Computed values

Crystal	Space group	Method	Magnetic moment [μB per atom]	experimental value
USbSe	P4/nmm	PBEsol+SOC	0.69	saturation moment per atom 0.56 μB (5 K, spontaneous moment from easy-axis magnetisation)